Computed values

PW91 gives RbKCl2 (space group P4/mmm) (+1% uniaxial strain along [100]) a volume per atom of 35.5 Å³/atom.
mBJ gives AgAlSSe (space group #9) a reciprocal of the direction-averaged inverse hole effective mass of 0.879 m_e.
Experiment gives AgF (Fm-3m) a volume of 14.89 Å³/atom (diffraction). MACE-MPA-0 (machine-learned potential) gives B2 silver fluoride a volume per atom of 14.1 Å³/atom.
r2SCAN predicts that Pt₂Pd₂GeSi₃ (space group #6) has a volume per atom of 15.3 Å³/atom.
WC predicts that Ta₃SiGe₄ (space group #215) has a volume per atom of 23.8 Å³/atom.
PBEsol gives Bi₂RuAlO₆ (space group #225) a mass density of 9.389 g/cm^3, a ⟨dNN⟩ of 2.052 Å, a unit cell dimension a of 7.687 Å and a mean distance between the ruthenium site and the 6 closest atoms of 1.969 Å.
optB88-vdW gives In₄Sb₃P (space group #215) a lowest zone-centre optic mode frequency (negative when imaginary) of 36.63 cm⁻¹.
vdW-DF-C09 predicts that K2S (space group Pnma) (on the lattice of Rb2S) has an effective mass of electrons of 0.32 m_e.